r2SCANh gives Sn₄As₃ in R3̄m, rhombohedral (remark: without LO-TO splitting) a top optical phonon of 178 cm-1. In experiments on Sn4As3 (R3m), the highest zone-centre phonon is 178 cm⁻¹ (single crystal, polarized Raman).

rev-vdW-DF2 gives alpha-tin in Fd3̄m, cubic (remark: without LO-TO splitting) a top optical phonon of 175 cm-1. As measured, Sn (diamond cubic (alpha-Sn), Fd-3m) has a highest zone-centre phonon of 198 cm⁻¹ (film, 300 K, Raman spectroscopy).

HSE gives mcconnellite (cuprous chromite) (remark: without LO-TO splitting) a top optical phonon of 714 cm-1. In the lab, it shows a highest zone-centre phonon of 703 cm⁻¹ (3-layer polytype, powder, Raman).

RPBE gives Be (beryllium) in P6₃/mmc, hexagonal (remark: without LO-TO splitting) a top optical phonon of 678 cm-1.

vdW-DF-cx gives bromargyrite (silver bromide) (remark: without LO-TO splitting) a top optical phonon of 91 cm-1. As measured, it has a highest zone-centre phonon of 79 cm⁻¹ (290 K, far-infrared reflection).

revPBE gives gamma-CuI in F-43m (remark: without LO-TO splitting) a top optical phonon of 109 cm-1. When CuI (F-43m) is measured, the highest zone-centre phonon is 126 cm⁻¹ (300 K, inelastic neutron scattering).

r2SCAN0 predicts that rock-salt lithium chloride in Fm3̄m, cubic (remark: without LO-TO splitting) has a top optical phonon of 194 cm-1. Experiment gives LiCl (Fm-3m) a highest zone-centre phonon of 201 cm⁻¹ (film, far-infrared transmission).

r2SCANh gives B1 strontium oxide (remark: without LO-TO splitting) a top optical phonon of 218 cm-1. As measured, it has a highest zone-centre phonon of 227 cm⁻¹ (infrared dielectric response).

optB86b-vdW gives fluorite zirconia (remark: without LO-TO splitting) a top optical phonon of 565 cm-1. Experimentally, ZrO2 (monoclinic, P21/c) has a highest zone-centre phonon of 757 cm⁻¹ (highest Raman-active mode, Raman spectroscopy).

LDA predicts that cadmoselite (cadmium selenide) (remark: without LO-TO splitting) has a top optical phonon of 192 cm-1.

AM05 gives rock-salt lithium hydride (remark: without LO-TO splitting) a top optical phonon of 611 cm-1. As measured, LiH (Fm-3m) has a highest zone-centre phonon of 590.4 cm⁻¹ (zone-centre TO phonon).

HSE06+D3 gives gurimite (barium orthovanadate) (remark: without LO-TO splitting) a top optical phonon of 911 cm-1.

PBE+U gives beta-Mo₂Bi₂O₉ (remark: without LO-TO splitting) a top optical phonon of 898 cm-1.

rev-vdW-DF2 predicts that rock-salt MnO in Fm-3m (remark: without LO-TO splitting) has a top optical phonon of 277 cm-1. Measurements on it find a highest zone-centre phonon of 262.1 cm⁻¹ (rock salt, paramagnetic, 300 K, inelastic neutron scattering).

B3LYP gives URu2Si2 in I4/mmm (remark: without LO-TO splitting) a top optical phonon of 374 cm-1. In the lab, URu2Si2 (I4/mmm) shows a highest zone-centre phonon of 434 cm⁻¹ (body-centred tetragonal, single crystal, 300 K, Raman scattering).

rev-vdW-DF2 predicts that ZnTe in F-43m (remark: without LO-TO splitting) has a top optical phonon of 173 cm-1. Experimentally, it has a highest zone-centre phonon of 176.8 cm⁻¹ (inelastic neutron scattering at room temperature).